{"formula": "barium metastannate", "sg": "Cmcm", "xc": "evGW0@r2SCAN", "computed band gap [eV]": 4.0, "observed": "BaSnO3 (cubic perovskite, Pm-3m): band gap = 2.99 eV (single crystal, 297 K, indirect, optical transmission)"}
{"formula": "chalcopyrite silver gallium disulfide", "xc": "SCAN+rVV10", "computed band gap [eV]": 1.5, "observed": "band gap = 2.7 eV (300 K, thermal gap)"}
{"formula": "AlAuPt₂", "sg": "P4/mmm", "case": "lattice fixed to that of Pt₂CuAl", "xc": "optPBE-vdW", "computed band gap [eV]": 0.0}
{"formula": "Cd₅SSe₃Te", "sg": "R3m", "case": "under 8 GPa pressure", "xc": "hybrid DFT (HSE06)", "computed band gap [eV]": 1.0}
{"formula": "Hf₅Si", "sg": "R32", "xc": "DFT-PBEsol", "computed band gap [eV]": 0.0}
{"formula": "ReMnSrBa₂O₈", "sg": "R3m", "xc": "HISS", "remark": "doubtful", "computed band gap [eV]": 1.4}
{"formula": "LT-PtTiGe", "xc": "ωB97X", "computed band gap [eV]": 5.7}
{"formula": "Y5Zn", "sg": "P4/mmm", "xc": "TM", "computed band gap [eV]": 0.0}
{"formula": "lanthanum aluminium oxide", "sg": "Imma", "case": "lattice fixed to that of YAlO₃", "xc": "hybrid DFT (HSE06)", "computed band gap [eV]": 5.2, "observed": "unstrained LaAlO3 (phase not stated): band gap = 5.8 eV"}
{"formula": "MgCa₄Te₃S₂", "sg": "Imm2", "xc": "hybrid DFT (HSE06)", "computed band gap [eV]": 2.5}
{"formula": "Mg₂AsN₃", "sg": "Cmc2₁", "xc": "PBEsol+D3", "computed band gap [eV]": 2.7}
{"formula": "ZnNaCs₂F₆", "sg": "Fm3̄m", "xc": "HSEsol", "computed band gap [eV]": 0.0}
{"formula": "AlInN₂", "sg": "I4̄2d", "case": "uniaxially strained by -1.5% along [001]", "xc": "hybrid DFT (HSE06)", "computed band gap [eV]": 2.5, "observed": "Al0.5In0.5N (alloy, wurtzite, P63mc): optical gap = 2.56 eV (film, sputtered on sapphire, degenerate n-type 10^20-10^21 cm-3, Burstein-Moss shifted)"}
{"formula": "AlV₃Nb₂", "sg": "R3̄m", "case": "(112̄0) plane strained biaxially by +2.4%", "xc": "hybrid DFT (HSE06)", "computed band gap [eV]": 0.0}
{"formula": "AlIn₃SbAs₃", "sg": "Pmm2", "xc": "TASK", "computed band gap [eV]": 0.9}
{"formula": "ZnIn2PbCl6", "sg": "R3", "xc": "hybrid DFT (HSE06)", "computed band gap [eV]": 3.5}
{"formula": "CdNaTeI", "sg": "R3m", "xc": "mTASK", "computed band gap [eV]": 2.6}
{"formula": "Zn₂MgO₃", "sg": "P3m1", "case": "under 5 GPa pressure", "xc": "WC", "computed band gap [eV]": 1.3, "observed": "Zn2MgO3 (alloy, P63mc): band gap = 3.99 eV (film, optical transmission)"}
{"formula": "In₂RbClBr₂", "sg": "I4/mmm", "case": "lattice fixed to that of KIn₂ClBr₂", "xc": "hybrid DFT (HSE06)", "computed band gap [eV]": 2.4}
{"formula": "Sc4SiO8", "sg": "C2/m", "xc": "hybrid DFT (HSE06)", "computed band gap [eV]": 5.3}
{"formula": "Ga₅AsSb₄", "sg": "Cm", "xc": "SOGGA", "remark": "doubtful: the gap is so narrow that the bands may be crossed or inverted", "computed band gap [eV]": 0.1, "observed": "GaAs0.2Sb0.8 (alloy, F-43m): band gap = 0.68 eV (polycrystal, 300 K, optical)"}
{"formula": "PdSrH₆", "sg": "R3̄m", "xc": "DFT-PBEsol", "computed band gap [eV]": 1.5}
{"formula": "GeBi2Se4", "sg": "R-3m", "case": "at 1.5 GPa", "xc": "r2SCAN+rVV10", "computed band gap [eV]": 0.5}
{"formula": "FeRhTa", "sg": "P6₃/mmc", "xc": "hybrid DFT (HSE06)", "computed band gap [eV]": 0.0}
{"formula": "LiZn2GaO4", "sg": "I-42m", "case": "on the lattice of LiZn2AlO4", "xc": "hybrid DFT (HSE06)", "computed band gap [eV]": 3.7}
{"formula": "Sr2CaO3", "sg": "P-3m1", "case": "+0.5% biaxial strain in the (0001) plane", "xc": "hybrid DFT (HSE06)", "computed band gap [eV]": 4.8}
{"formula": "Sc2HfIr2", "sg": "P-3m1", "xc": "SCAN", "computed band gap [eV]": 0.0}
{"formula": "In₂Sc₃N₅", "sg": "R3̄m", "xc": "optB88-vdW", "computed band gap [eV]": 1.2}
{"formula": "Al2RuGa3", "sg": "R-3m", "case": "on the lattice of Mg2RuGa3", "xc": "WC", "computed band gap [eV]": 0.0}
{"formula": "In₄BAs₅", "sg": "R3m", "xc": "MGGAC", "computed band gap [eV]": 0.0}
{"formula": "SnPbSeTe", "sg": "Amm2", "case": "(010) plane strained biaxially by +2%", "xc": "hybrid DFT (HSE06)", "computed band gap [eV]": 0.2}
{"formula": "calcium indium oxide", "sg": "Cmcm", "case": "lattice fixed to that of CaSc₂O₄", "xc": "DD-PBE0+SOC", "computed band gap [eV]": 4.3, "observed": "unstrained CaIn2O4 (Pnma): band gap = 3.2 eV (powder, approximate, RuO2-loaded photocatalyst)"}